Computed values

Q: What does PET-MAD-S 1.6 (machine-learned potential) give for Ge5SiN8 [Pm]?
A: The E_f is -0.37 eV atom⁻¹.

In experiments on LaSn3 (Pm-3m), the volume is 27.17 Å³/atom (diffraction).
Task: estimate the PBEsol result for L12 LaSn₃.
Answer: mean atomic volume 26.5 A^3/atom

Q: What does MACE-MPA-0 (machine-learned potential) give for SrAg₂O₂ [I4₁/amd, No. 141] (remark: doubtful: the cell is unstable against strain in DFT)?
A: The second-order elastic constant C11 is 76.76 GPa, the second-order elastic constant C12 is 31.12 GPa, the second-order elastic constant C13 is 55.63 GPa, the second-order elastic constant C33 is 175.2 GPa and the second-order elastic constant C44 is -43.42 GPa.

Q: What does r2SCAN give for Ba₃Ti₂ZrO₉ [Cmmm, No. 65] (remark: doubtful)?
A: The hole effective mass (harmonic mean over directions) is 1.383 mₑ.

Task: estimate the PW91 result for Hf3Co4Ni2Si6 [Fmmm].
Answer: electronic density of states near the Fermi level (within about 0.4 eV) 0.573 states/eV per atom

Q: What does PBEsol give for HfNbAlC [P3̄m1, No. 164] (+3% uniaxial strain along [0001])?
A: The calculated band gap is 0.00 eV.

Task: estimate the HSE06 result for Y₂InN₃ [P3̄m1, No. 164] (on the lattice of Sc2InN3).
Answer: calculated lowest direct bandgap 2.799 eV

Q: What does r2SCAN+D3(BJ) give for InGaAlP₃ [Imm2, No. 44] (remark: doubtful)?
A: The electron effective mass is 0.37 mₑ.